We ran optB88-vdW on CdIr2Ga2 (P4/mbm) (on the lattice of MgIr2Ga2) and found that its density of states within about 0.2 eV of the Fermi level is 0.256 states/eV per atom.
We ran LAK on MoCo4Al5 (P4/mmm) (-3% biaxial strain in the (100) plane) (remark: doubtful: the average over energy may be far from the value at the Fermi level itself, and can even change the other way) and found that its density of states within about 0.2 eV of the Fermi level is 0.527 states/eV per atom.
We ran BEEF-vdW on Pt2PdSe6 (P-31m) (+1.5% shear strain between [11-20] and [1-100]) and found that its density of states within about 0.2 eV of the Fermi level is 0.275 states/eV per atom, its energy relative to the unstrained cell is 0.681 meV/atom and its shear stress is 0.662 GPa.
We ran TM on AgMnSc2 (#123) and found that its density of states within about 0.2 eV of the Fermi level is 0.923 states/eV per atom, its mean Fermi velocity is 3.003 10⁵ m/s, its spin polarisation near the Fermi level is -47.65 % and its largest spin moment on one atom is 1.471 μB.
When Ni3O4 (Cmmm) (-1.5% biaxial strain in the (001) plane) is calculated with MS-PBEl, the density of states within about 0.2 eV of the Fermi level is 0.838 states/eV per atom.
We ran WC on Cu4Ag3 (#139) and found that its density of states within about 0.2 eV of the Fermi level is 0.307 states/eV per atom.
We ran WC on ordered Nb0.75Ta0.25Co (#123) and found that its density of states within about 0.2 eV of the Fermi level is 0.869 states/eV per atom and its largest spin moment on one atom is 1.363 μB.
When SnMn3 (#194) (pressurized to 6 GPa) is calculated with rVV10, the density of states within about 0.2 eV of the Fermi level is 0.947 states/eV per atom, the spin polarisation near the Fermi level is 15.57 %, the largest spin moment on one atom is 1.651 μB, the magnetocrystalline anisotropy (positive for an easy axis) is -0.078 meV/atom, the magnetocrystalline anisotropy per volume (positive for an easy axis) is -0.923 MJ/m³ and the orbital moment of the most magnetic element is 0.022 μB. In experiments on SnMn3 (P63/mmc) at ambient pressure, the ordered moment is 3 μB (for Mn, by neutron diffraction).
We ran OFR2 on Ga3LiCa (#119) (cell parameters taken from CaZnGa3) and found that its density of states within about 0.2 eV of the Fermi level is 0.336 states/eV per atom.
We ran DFT-r2SCAN on Rh5Ge (#12) (+3% biaxial strain in (001), no Poisson relaxation) and found that its density of states within about 0.2 eV of the Fermi level is 1.239 states/eV per atom, its energy relative to the unstrained cell is 41.58 meV/atom and its mean in-plane stress, positive in tension is 14.73 GPa.
We ran DFT-HSE06 on RuCo2NiAl4 (P4/mmm) (-1.2% biaxial strain in the (100) plane) and found that its density of states within about 0.2 eV of the Fermi level is 0.220 states/eV per atom, its spin polarisation near the Fermi level is 9.59 % and its largest spin moment on one atom is 1.237 μB.
We ran DFT-PBEsol on Zn3AuCd2 (#166) (biaxial ε_∥ = -1%, (0001) plane) and found that its density of states within about 0.2 eV of the Fermi level is 0.255 states/eV per atom and its mean in-plane stress, positive in tension is -1.166 GPa.
When Mn2VGe (#123) is calculated with AM05, the density of states within about 0.2 eV of the Fermi level is 0.786 states/eV per atom, the mean Fermi velocity is 2.269 10⁵ m/s, the spin polarisation near the Fermi level is -65.74 % and the largest spin moment on one atom is 0.578 μB.
We ran rVV10 on Fe2CrCSn (#123) (+2% biaxial strain in (001), no Poisson relaxation) and found that its density of states within about 0.2 eV of the Fermi level is 0.753 states/eV per atom, its spin polarisation near the Fermi level is -38.32 %, its largest spin moment on one atom is 1.533 μB, its magnetocrystalline anisotropy (positive for an easy axis) is 0.049 meV/atom, its magnetocrystalline anisotropy per volume (positive for an easy axis) is 0.627 MJ/m³ and its orbital moment of the most magnetic element is 0.038 μB.
We ran WC on WMnFeGa (F-43m) and found that its density of states within about 0.2 eV of the Fermi level is 0.165 states/eV per atom and its mean Fermi velocity is 3.018 10⁵ m/s.
We ran DFT-PBEsol on RuW2 (#63) and found that its density of states within about 0.2 eV of the Fermi level is 0.816 states/eV per atom.